Computed values

Task: estimate the HSE12s result for Rh₄Co₆NiRu (space group No. 2) (remark: doubtful: the cell isn't fully relaxed).
Answer: cell volume per atom 13.7 Å3/atom

Task: estimate the optPBE-vdW result for SrZnSi (space group No. 187).
Answer: cell volume per atom 24.5 Å3/atom

Q: What does DFT (r2SCAN) give for CuAuSn (space group No. 216)?
A: The cell volume per atom is 18.9 Å3/atom.

Task: estimate the DFT (PBEsol) result for wolframite-type magnesium molybdate (space group No. 13).
Answer: cell volume per atom 10.9 Å3/atom
Experiment gives MgMoO4 (C2/m) a volume of 13.23 Å³/atom (293 K, diffraction).

Task: estimate the SevenNet-l3i5 (machine-learned potential) result for V₆Cr₃MoAl₂ (space group No. 107).
Answer: cell volume per atom 13.5 Å3/atom

Q: What does DFT (r2SCAN) give for MgNi₅P₂ (space group No. 71)?
A: The cell volume per atom is 12.1 Å3/atom.

Task: estimate the hybrid DFT (HSE06) result for Sc₃RuGa₂Al₂Zn (space group No. 38).
Answer: cell volume per atom 17.6 Å3/atom

Task: estimate the DFT (PBEsol) result for Sr4Pd6Zn2Al7Ga (space group I-42m).
Answer: cell volume per atom 19.8 Å3/atom